Computed values

crystal; space group; case; method; remark; result; lab value
C20H16Br2; P-1; +1.5% biaxial strain in the (001) plane, other dimensions held; r2SCAN+rVV10; doubtful; orientationally averaged effective hole mass (harmonic average) 5.589 m0; -
C4H4Cl2; P-1; at 1.5 GPa; TASK; doubtful; orientationally averaged effective hole mass (harmonic average) 3.261 m0; -
In5GaAlN7; R3m; -1.5% uniaxial strain along [0001], other dimensions held; r2SCAN; doubtful; orientationally averaged effective hole mass (harmonic average) 0.672 m0; -
okayamalite (Ca2B2SiO7); -; +1% uniaxial strain along [100]; r2SCAN; doubtful; orientationally averaged effective hole mass (harmonic average) 4.650 m0; -
Na2 Si1 Te4 Zn1; I-4; -; TASK; -; orientationally averaged effective hole mass (harmonic average) 0.552 m0; -
BaSr2S3; C2/c; -; r2SCAN; -; "orientationally averaged effective hole mass (harmonic average) 0.590 m0; energy relative to the Immm ordering -0.430 meV/atom"; -
In4 P4 S1 Zn1; R3m; -; r2SCAN; -; orientationally averaged effective hole mass (harmonic average) 0.228 m0; -
2H-WS2; P63/mmc; -; MVS; -; orientationally averaged effective hole mass (harmonic average) 0.678 m0; WS2 (single layer, P63/mmc): hole mass = 0.39 m_e (monolayer, film, 300 K, parabolic fit of ARPES bands)
Cl3 Si1; R-3; -0.8% biaxial strain in the (0001) plane; r2SCAN+D3(BJ); -; "orientationally averaged effective hole mass (harmonic average) 2.361 m0; E(ε) − E(0) 0.540 meV/atom; average in-plane stress (tensile positive) -0.187 GPa"; -
Pb6SSe3Te2; P3m1; -; LDA; doubtful; orientationally averaged effective hole mass (harmonic average) 0.121 m0; -
C26H12F6N2S4; P-1; -; TASK; -; orientationally averaged effective hole mass (harmonic average) 6.343 m0; -
Pb7 S5 Se2; R-3m; -; r2SCAN; doubtful; orientationally averaged effective hole mass (harmonic average) 0.148 m0; -
Al6 As1 N5; R3; +1% biaxial strain in the (0001) plane; r2SCAN; -; "orientationally averaged effective hole mass (harmonic average) 0.836 m0; E(ε) − E(0) 2.714 meV/atom; average in-plane stress (tensile positive) 3.734 GPa"; -
carbon dioxide phase III; -; +2.4% uniaxial strain along [100], other dimensions held; GLLB-SC; -; orientationally averaged effective hole mass (harmonic average) 4.569 m0; -
bismuth sesquioxide; P-42_1c; +0.5% biaxial strain in the (001) plane; PBEsol; doubtful; orientationally averaged effective hole mass (harmonic average) 2.482 m0; -
tungsten molybdenum sulfide WMo2S6; -; two-dimensional (2D) nanosheet, +1.5% biaxial strain in its plane; r2SCAN; -; "orientationally averaged effective hole mass (harmonic average) 2.334 m0; E(ε) − E(0) 7.225 meV/atom; avg. in-plane σ2D (tension > 0) 2.560 N/m"; -
2H-aluminum monophosphide; -; -2.25% biaxial strain in the (0001) plane; PBEsol; -; "orientationally averaged effective hole mass (harmonic average) 0.433 m0; E(ε) − E(0) 12.57 meV/atom; average in-plane stress (tensile positive) -4.495 GPa"; -
C20Cl14N4; P-1; at 3 GPa; rVV10; -; orientationally averaged effective hole mass (harmonic average) 3.431 m0; -
C16H11ClO; P1; -0.5% biaxial strain in the (001) plane; r2SCAN+D3(BJ)-ATM; -; orientationally averaged effective hole mass (harmonic average) 2.645 m0; -
C34H16; P2_1/c; -2.25% biaxial strain in the (001) plane; vdW-DF-cx; -; orientationally averaged effective hole mass (harmonic average) 3.045 m0; -
Al2 Ca3 S5 Se1; R3; -; PBEsol; doubtful; orientationally averaged effective hole mass (harmonic average) 6.106 m0; -
NiPtF6; P312; -; r2SCAN-L; doubtful; orientationally averaged effective hole mass (harmonic average) 2.634 m0; -
tetragonal perovskite strontium tin oxide; -; -3.6% uniaxial strain along [110]; AM05; doubtful; orientationally averaged effective hole mass (harmonic average) 1.435 m0; -
Bi1 Ca1 O6 Ra1 Sc1; F-43m; -; LAK; doubtful; orientationally averaged effective hole mass (harmonic average) 1.299 m0; -
cesium barium cadmium sulfide Cs2BaCd2S4; C2/m; -; PBEsol; doubtful; orientationally averaged effective hole mass (harmonic average) 1.508 m0; -
Hf1 S4 Se2 Sn2; C2/m; -; r2SCAN+D3(BJ); doubtful; orientationally averaged effective hole mass (harmonic average) 0.729 m0; -
S1 Se1 Sn1 Zn1; P6_3mc; -1% biaxial strain in the (0001) plane; rev-vdW-DF2; -; "orientationally averaged effective hole mass (harmonic average) 0.576 m0; E(ε) − E(0) 1.424 meV/atom; average in-plane stress (tensile positive) -0.831 GPa"; -
Pt5 S8 Se2; P-3m1; -; r2SCAN+D3(BJ); -; orientationally averaged effective hole mass (harmonic average) 1.049 m0; -
C4H6; C2/m; -2.25% biaxial strain in the (001) plane, other dimensions held; r2SCAN; doubtful; orientationally averaged effective hole mass (harmonic average) 1.196 m0; -
Ag2CdSiS3Te; Cm; +2.4% biaxial strain in the (001) plane, other dimensions held; PBEsol; -; "orientationally averaged effective hole mass (harmonic average) 0.752 m0; E(ε) − E(0) 9.026 meV/atom; average in-plane stress (tensile positive) 2.584 GPa"; -
Be4 Cd1 S2 Se3; Imm2; -; r2SCAN+rVV10; doubtful; orientationally averaged effective hole mass (harmonic average) 0.563 m0; -
bismuth orthotantalate; Cmc2_1; -; BEEF-vdW; -; orientationally averaged effective hole mass (harmonic average) 1.418 m0; -